Computed values

With PBEsol+DMFT, we obtain for MnFeGe (Cmcm) a maximum long-time d-shell magnetic moment in the paramagnetic phase of 2.612 Bohr magnetons and a maximum short-time (τ = 0) d-shell moment of 2.991 Bohr magnetons.

With BEEF-vdW, we obtain for the RhPdZnAl(110) surface (P4mm) (t_film = 6.4 Å) (remark: doubtful: it includes the strain energy of another functional's geometry) an E_surf of 1.49 J/m^2.

Calculations on Sc4SiTe3 (I4/mmm) with GGA-PBEsol yield a DOS within ~0.4 eV of EF of 0.455 states/eV per atom.

With LAK, we obtain for the neutral Y self-interstitial in YLuF6 (Fm-3m) (32-atom supercell, elemental reference states) (remark: doubtful: it includes the strain energy of another functional's geometry) an E_f of 1.80 eV.

With GGA-PBEsol, we obtain for ordered AlAs0.2Sb0.8 (Imm2) a softest optical mode frequency at q = 0 (negative if unstable) of 53.65 cm-1.

Calculations on the ordered YTe0.5Se0.5(110) surface (P4mm) (t_film = 11.6 Å) with WC yield a DOS within ~0.2 eV of EF of 0.599 states/eV per atom.

With r2SCAN+D3(BJ), we obtain for a 2D slab of HfTeSe4 (P2/m) (3-layer stack) an electron effective mass of 0.17 m_0.

Calculations on the Ti3W2Zn(110) surface (P4/mmm) (t_film = 4.5 Å) with r²SCAN yield an E_vac − EF of 4.51 eV.

With GGA-PBEsol, we obtain for the Ti6C3N2(110) surface (C2/m) (t_film = 13.0 Å) an E_surf of 3.00 J/m^2.

Calculations on Sc3PTe (P-1) with r2SCAN+D3(BJ) yield a DOS within ~0.4 eV of EF of 0.734 states/eV per atom.

With HSE06, we obtain for the (100) surface of ZnInNO (Pca21) (8.8 Å film) an electron affinity of 4.43 eV.

With PET-MAD-S 1.6 (machine-learned potential), we obtain for L12 ZrPt3 a volume of 16.3 Å³/atom. Experiment gives it a volume of 15.88 Å³/atom (diffraction).

With MACE-MPA-0 (machine-learned potential), we obtain for Ni5Ru3 (Amm2) a shear modulus (VRH average) of 99.13 GPa, a Hill Young's modulus EH of 260.8 GPa, a highest Gamma-point phonon wavenumber of the calculated cell of 227.1 cm-1, a mixing enthalpy (reference states: Ru and Ni, both in space group P63/mmc) of 108.3 meV/atom, a ν_VRH of 0.315 and a polycrystalline longitudinal sound velocity of 5.991 km s⁻¹.

With rev-vdW-DF2, we obtain for Mo2V2S7Se (P1) a DOS within ~0.4 eV of EF of 0.570 states/eV per atom.

Calculations on HfZr2Cr2N5 (C2/m) with PBEsol+DMFT yield a maximum long-time d-shell magnetic moment in the paramagnetic phase of 2.343 Bohr magnetons and a maximum short-time (τ = 0) d-shell moment of 2.779 Bohr magnetons.

Calculations on KAgInCl6 (C2) with PET-OMAD-S (machine-learned potential) yield a shear modulus (VRH average) of 5.71 GPa, a Hill Young's modulus EH of 15.20 GPa, a ν_VRH of 0.330, a polycrystalline longitudinal sound velocity of 2.720 km s⁻¹, a polycrystalline shear wave velocity of 1.370 km s⁻¹ and an elastic Debye temperature θD of 149.3 K.

Calculations on Sc3SiTe2 (C2/m) with r²SCAN yield a smallest interatomic separation of 2.704 Å.

Calculations on substitutional Cl on the B site (6-fold site) in Ru2B3 (P6_3/mmc) (sublattice concentration 1/24) with LDA (remark: doubtful: it includes the strain energy of another functional's geometry) yield a ΔE_sub of 5.23 eV.

Calculations on Al substituting for Pt (next to 5 Ag and 3 Pt) in Sr2Pt5Ag5 (Pmmm) (1 in 10) with SevenNet-l3i5 (machine-learned potential) yield a ΔE_sub of -0.82 eV.

Calculations on the Fe2IrRh6(100) surface (C2/m) (t_film = 12.4 Å) with BEEF-vdW yield a DOS within ~0.2 eV of EF of 1.383 states/eV per atom, a spin polarization P close to the Fermi level of 12.69 % and a highest spin magnetic moment among all atomic sites of 2.946 Bohr magnetons.

Calculations on the neutral Si vacancy (site 2 of 2) in ordered Sn0.375Ge0.375Si0.25 (R3m) (32-atom supercell, elemental reference states) with GGA-PBEsol (remark: doubtful: a label or description may not fit the structure that was computed) yield an E_f of 0.65 eV.

Calculations on a neutral K interstitial in Cu3AsS4 (P-43m) (32-atom simulation cell) with LDA yield a DOS within ~0.4 eV of EF of 0.387 states/eV per atom.

Calculations on the Co6Ni3Cu(010) surface (Amm2) (t_film = 12.3 Å) with r²SCAN yield an E_surf of 2.66 J/m^2.

With r2SCAN+rVV10, we obtain for the YbZnPb(10-10) surface (P6_3mc) (t_film = 16.3 Å) an E_vac − EF of 4.40 eV.